DFT results

ThPd5Ga2 (space group I4/mmm)
functional: r2SCAN meta-GGA
magnetic moment: 0.00 μB per atom

Ca4InO (space group Cmcm)
functional: rev-vdW-DF2
magnetic moment: 0.00 μB per atom

rhombohedral Mn₂CrSbO₆ (space group R32)
functional: r2SCAN+U
magnetic moment: 0.00 μB per atom

hexagonal ordered Fe₃Ge₀.₅Si₀.₅ (space group P-6m2)
functional: r2SCAN meta-GGA
magnetic moment: 1.85 μB per atom

orthorhombic FeNiB (space group Fmmm)
functional: r2SCAN meta-GGA
magnetic moment: 0.84 μB per atom

PaO(BO3) (space group C2/m)
functional: r2SCAN+rVV10
magnetic moment: 0.00 μB per atom

trigonal Y₂O₂S
functional: r2SCAN meta-GGA
magnetic moment: 0.00 μB per atom

hexagonal TlDy₄In₃Se₈ (space group P-6m2)
functional: r2SCAN+rVV10
remark: 4f moments left out
magnetic moment: 0.00 μB per atom

tetragonal Ta₁₆CuS₄ (space group P-42m)
functional: r2SCAN meta-GGA
magnetic moment: 0.00 μB per atom

rhombohedral ordered Mg₀.₅Cd₀.₅O (space group R-3m)
functional: HSE06 hybrid DFT
magnetic moment: 0.00 μB per atom

tetragonal CoGa₂S₄ (space group I-4)
functional: r2SCAN meta-GGA
magnetic moment: 0.00 μB per atom

CoPd (space group P4/nmm)
functional: r2SCAN meta-GGA
magnetic moment: 1.11 μB per atom
experiment: CoPd (alloy, Fm-3m): saturation moment per atom = 1.165 μB (magnetic induction)

HfAlSi (space group Cmcm)
functional: r2SCAN meta-GGA
magnetic moment: 0.00 μB per atom

orthorhombic Zn₃AsTe₂ (space group Imm2)
functional: r2SCAN+rVV10
magnetic moment: 0.00 μB per atom

monoclinic Cs₇Mo₃O₁₃ (space group P2₁/m)
functional: r2SCAN+U
remark: the magnetic order is undecided
magnetic moment: 0.04 μB per atom

B-type Y₂O₃
functional: r2SCAN0
magnetic moment: 0.00 μB per atom